First-principles data

crystal & space group & method & atomic volume [Å^3/atom] & experimental value \\
\hline
PdSn7F32 & P4/mmm & optB86b-vdW & 13.2 & - \\
ZrCaCsF$_{7}$ & Cmcm & r²SCAN & 16.9 & - \\
CoSbSe & P2$_{1}$/c & r2SCAN+rVV10 & 18.3 & - \\
Au$_{2}$Zr$_{6}$O & P2$_{1}$/c & r²SCAN & 19.5 & - \\
AlZrTe & P4/nmm & r2SCAN+rVV10 & 22.2 & - \\
ZnCu$_{2}$O$_{4}$ & I4$_{1}$/amd & r²SCAN & 10.9 & - \\
ZrHfLi$_{2}$Sb$_{2}$ & P$\bar{4}$m2 & r2SCAN+rVV10 & 23.4 & - \\
Al$_{2}$TeS$_{2}$ & Cc & r2SCAN+rVV10 & 24.6 & - \\
IrRuLa$_{2}$ & I4/mmm & r2SCAN+rVV10 & 22.3 & - \\
cubic TmH$_{2}$ & - & r²SCAN & 10.8 & volume 10.99 Å³/atom (diffraction) \\
CoFeYSi$_{2}$ & I$\bar{4}$m2 & r²SCAN & 14.7 & - \\
cubic perovskite CaCsF$_{3}$ & - & r²SCAN & 18.4 & - \\
inverse perovskite BaLiH$_{3}$ & - & r2SCAN+rVV10 & 12.6 & - \\
Al$_{4}$ErLa & R$\bar{3}$m & r²SCAN & 20.9 & - \\
ZrSc$_{3}$ & I4/mmm & PBE & 23.9 & - \\
LuOBr & P4/nmm & r2SCAN+rVV10 & 19.4 & volume 19.73 Å³/atom (293 K, diffraction) \\